compound; symmetry; case; measured; functional; remark; result
iron niobium sulfide FeNbS4; P-6m2; -; -; PBE+D3(BJ); -; magnetic moment 0.24 μB/atom
beta-NaFeO2-type zinc germanium dinitride; -; -2.4% equibiaxial strain in (001); unstrained ZnGeN2 (Pna21): volume 11.40 Å³/atom (diffraction); CHGNet 0.3.0+D3(BJ) (machine-learned potential); -; volume 11.1 Å³/atom
elemental gallium-II; I-43d; +1.5% uniaxial strain parallel to [110]; unstrained Ga (Cmcm): volume 18.63 Å³/atom (220 K, diffraction); PET-OMat-S (machine-learned potential); -; volume 19.0 Å³/atom
VWO5; Amm2; -; -; MACE-MPA-0 (machine-learned potential); -; volume 13.4 Å³/atom
W2NiPt intermetallic; Pmm2; -; -; PBEsol; -; formation energy -0.11 eV/atom
MgZnPI; -; free-standing 2D crystal, in-plane uniaxial ε = +2%, ⊥ shortest lattice translation; -; LDA; doubtful; electron affinity 2.49 eV
gold gallium sulfide AuGaS2; P-6m2; -; -; SevenNet-0 (machine-learned potential); doubtful: it includes the strain energy of another functional's geometry; formation energy -0.22 eV/atom
ditungsten pentoxide; Cmmm; -; -; LDA; -; density of states within about 0.4 eV of the Fermi level 0.261 states/eV per atom
tantalum monophosphide; P-6m2; -; -; SevenNet-0 (machine-learned potential); -; volume 15.9 Å³/atom
KLaBi; I4/mmm; -; -; PBE+D4; -; formation energy -0.46 eV/atom
rocksalt zinc(II) oxide; Fm-3m; -; ZnO (P63mc): shear modulus 45.5 GPa (single crystal, 298 K), Young's modulus 119 GPa (ceramic, 298 K, 0.5% porosity), Poisson's ratio 0.34, longitudinal speed of sound 6.4 km/s (300 K), transverse speed of sound 2.84 km/s (Voigt-Reuss-Hill average of measured elastic constants), Debye temperature 440 K (calorimetric, adiabatic calorimetry below 20 K); PBEsol; -; "shear modulus (Hill average) 69.21 GPa; Young's modulus (Hill average) 184.8 GPa; Poisson's ratio (Hill average) 0.335; longitudinal speed of sound in a polycrystal 6.353 km/s; transverse speed of sound in a polycrystal 3.162 km/s; elastic Debye temperature 494.3 K"
HfTaCSi; R3m; -; -; SevenNet-l3i5 (machine-learned potential); without LO-TO splitting; highest zone-center phonon 549 cm-1
CSi3; P3m1; -; -; GFN1-xTB (tight binding); -; volume 16.3 Å³/atom
barium indium nitride Ba6In5N; R-3c; -3.6% equibiaxial strain in (11-20); -; PET-OMat-S (machine-learned potential); -; "energy relative to the unstrained cell 14.46 meV/atom; mean in-plane stress, positive in tension -1.770 GPa"
YLuSi2O7; C2; +1.6% strain along the [001] axis, no transverse cell relaxation; -; PBE; doubtful; hole mass (harmonic mean over directions) 2.708 m_e
Ag3Cu2AuSn2 intermetallic; R3m; -; -; PBEsol; -; formation energy 0.04 eV/atom
LiMg; P-6m2; -1.5% biaxial strain in the (10-10) plane; -; PBE; -; "density of states within about 0.2 eV of the Fermi level 0.477 states/eV per atom; mean Fermi velocity 8.170 10⁵ m/s; energy relative to the unstrained cell 1.661 meV/atom; mean in-plane stress, positive in tension -0.706 GPa"
rock-salt SrTe; Fm-3m; -; smallest direct gap 3.6 eV (optical spectroscopy); PBE0; -; calculated band gap 3.05 eV
rocksalt titanium mononitride; -; +1% equibiaxial strain in (110); -; PBEsol; -; lowest optical phonon at the zone centre (negative if imaginary) 503.4 cm⁻¹
sodium vanadium oxide NaV4O10; C2/m; -; -; PBE+U; -; magnetic moment 0.07 μB/atom
ordered Hf0.5Zr0.5O2; R-3m; -; -; PBE; -; volume 11.1 Å³/atom
tantalum mononitride; P63/mmc; -; -; PBE; -; density of states within about 0.2 eV of the Fermi level 0.161 states/eV per atom
Ta3V intermetallic; P2/m; +0.8% equibiaxial strain in (001); -; LDA; -; density of states within about 0.2 eV of the Fermi level 1.476 states/eV per atom
MnFe intermetallic; Pm-3m; -; -; WC; -; "elastic constant C12 220.7 GPa; elastic constant C44 174.0 GPa; largest spin moment on one atom 1.668 μB; Poisson's ratio (Hill average) 0.313; longitudinal speed of sound in a polycrystal 6.885 km/s; transverse speed of sound in a polycrystal 3.590 km/s"